Simulation summary

layered LiCoO2 (space group R-3m) was studied in revPBE (remark: doubtful: it includes the strain energy of another functional's geometry), where its enthalpy of formation equals -1.31 eV/atom. Experiment gives it a formation enthalpy of -679.6 kJ/mol (powder, 300 K).
O2Zr (space group C2/m) was studied in LDA (remark: doubtful: it includes the strain energy of another functional's geometry), where its enthalpy of formation equals -3.71 eV/atom. Measurements on O2Zr (phase not stated) find a formation enthalpy of -1097 kJ/mol (298 K).
C2LaMn8Tb (space group Amm2) was studied in PBE, where its enthalpy of formation equals 0.02 eV/atom.
Within PBEsol, NbO8RuTa2 (space group Cmmm) is found to have an enthalpy of formation of -2.36 eV/atom.
Within r2SCAN, Zn2Ge (space group Fd-3m) (remark: doubtful: it includes the strain energy of another functional's geometry) is found to have an enthalpy of formation of 0.29 eV/atom.
B4N3P (space group P3m1) was studied in LDA, where its enthalpy of formation equals -1.08 eV/atom.
AsFe3O7 (space group R3m) was studied in PBE+U, where its enthalpy of formation equals -1.68 eV/atom.
Sc2InBN4 (space group P2/m) was studied in PBEsol, where its enthalpy of formation equals -0.93 eV/atom.
C2SiTa (space group P6_3mc) was studied in SevenNet-0 (machine-learned potential), where its enthalpy of formation equals -0.12 eV/atom.
Within PBE, B3N2P (space group Imm2) is found to have an enthalpy of formation of -0.51 eV/atom.
Ge5Sn (space group P2/m) was studied in LDA (remark: doubtful: it includes the strain energy of another functional's geometry), where its enthalpy of formation equals 0.03 eV/atom.
Within PBE, AgInTe2 (space group R3m) is found to have an enthalpy of formation of -0.24 eV/atom. As measured, AgInTe2 (I-42d) has a formation enthalpy of -115.1 kJ/mol (powder, 298 K, solid-state EMF at 420-489 K).
Within PBE, ClNTi2 (space group P-6m2) is found to have an enthalpy of formation of -1.03 eV/atom.
GeNi4Si (space group P-6m2) was studied in PBEsol, where its enthalpy of formation equals -0.44 eV/atom.
Within BLYP, Mo5W3 (space group Im-3m) (remark: doubtful: it includes the strain energy of another functional's geometry) is found to have an enthalpy of formation of 0.02 eV/atom.
Within PET-OMat-S (machine-learned potential), Ge3Pd2Pt4 (space group Amm2) is found to have an enthalpy of formation of -0.41 eV/atom.
Within PBE, Li3NbS4 (space group P-43m) is found to have an enthalpy of formation of -1.27 eV/atom.
GaAl6PAs6 (space group Imm2) was studied in PET-MAD-S 1.6 (machine-learned potential), where its enthalpy of formation equals -0.61 eV/atom.
Within PET-OMat-S+D3(BJ) (machine-learned potential), BiS6Sb3 (space group R3m) is found to have an enthalpy of formation of -0.37 eV/atom.
Within PET-OMat-S+D3(BJ) (machine-learned potential), In2SeS (space group P3m1) (P3m1 order with 17% unlike pairs) is found to have an enthalpy of formation of -0.54 eV/atom.
Sb3GaAs4 (space group R3m) was studied in PBE, where its enthalpy of formation equals 0.03 eV/atom.
AlC2Hf (space group R-3m) was studied in PBE, where its enthalpy of formation equals -0.13 eV/atom.
Within SCAN, CdCoO2 (space group Pmmm) (remark: doubtful: it includes the strain energy of another functional's geometry) is found to have an enthalpy of formation of -1.06 eV/atom.
GePtSb2Se4Te (space group Cm) was studied in PET-OMat-S (machine-learned potential), where its enthalpy of formation equals -0.14 eV/atom.
Within LDA, CuRu7 (space group P4/mmm) is found to have an enthalpy of formation of 0.54 eV/atom.
Within PBE, LiNiSi2 (space group Cmcm) is found to have an enthalpy of formation of -0.27 eV/atom.
Mg4NbO8Sc (space group I-4) was studied in SevenNet-l3i5 (machine-learned potential), where its enthalpy of formation equals -2.69 eV/atom.
Within PBEsol, O6Sn5Zn (space group P-3m1) is found to have an enthalpy of formation of -0.94 eV/atom.
Within PBE, AlAuZn (space group F-43m) is found to have an enthalpy of formation of -0.29 eV/atom.
TaMo (space group I41/amd) was studied in PET-OMat-S (machine-learned potential), where its enthalpy of formation equals -0.09 eV/atom.
Within r2SCAN, GaSb (space group P4/nmm) (remark: doubtful: it includes the strain energy of another functional's geometry) is found to have an enthalpy of formation of 0.27 eV/atom. When GaSb (F-43m) is measured, the formation enthalpy is -41.8 kJ/mol (298 K).
Within PBE, Cu2NiZn (space group P4/mmm) is found to have an enthalpy of formation of -0.12 eV/atom.